Simulation summary

crystal & space group & system & method & remark & result & expt. \\
\hline
manganese & Fm-3m & - & PBEsol & - & N(EF) 1.466 states/eV per atom; average vF 4.117 10⁵ m/s; relative total energy (P4132 phase taken as zero) 28.39 meV/atom & - \\
tetragonal barium titanate & P4mm & uniaxially strained by -4.5% along [001] & GLLB-SC & - & calculated lowest direct band-gap energy E_dir 3.965 eV & unstrained BaTiO3 (P4mm): smallest direct gap = 3.05 eV (298 K, optical absorption) \\
titanium orthosilicate & P-421m & same cell size and shape as GeSiO4 & PBE & - & ⟨dNN⟩ 1.793 Å; ⟨d⟩ from the Ti site to its 6 NNs 1.930 Å & - \\
Ge3HfO8 & C2/m & - & PBEsol & - & calculated energy band gap 2.0 eV & - \\
cuprite (cuprous oxide) & - & - & PBEsol & without LO-TO splitting & top zone-centre optical mode 659 cm^-1 & highest zone-centre phonon = 605 cm⁻¹ (cuprite, single crystal, infrared reflectance with Kramers-Kronig transformation) \\
lead(II) oxide & - & two-dimensional (2D) nanosheet & HSE06@PBE & - & calculated energy band gap 3.8 eV & - \\
Ti2MgO4 & Fd-3m & - & r2SCAN & - & magnetic moment per atom 0.3 μB per atom & - \\
CdZrCSe & P3m1 & +1% uniaxial strain along [0001] & SevenNet-l3i5 (machine-learned potential) & - & V/N 24 Å^3/atom & - \\